Simulation summary

r²SCAN run on Pb₁₆Ti₁₅WO₄₈ in I4mm finished: atomic volume = 13.0 Å^3/atom
r²SCAN run on B2 ZrRu finished: atomic volume = 17.3 Å^3/atom [measured: volume = 17.16 Å³/atom (diffraction)]
r²SCAN run on rocksaline MgMoN₂ finished: atomic volume = 9.6 Å^3/atom [measured: volume = 9.68 Å³/atom (298 K, diffraction)]
r²SCAN+rVV10 run on TaRu4Ga3 in I4/mmm finished: atomic volume = 13.9 Å^3/atom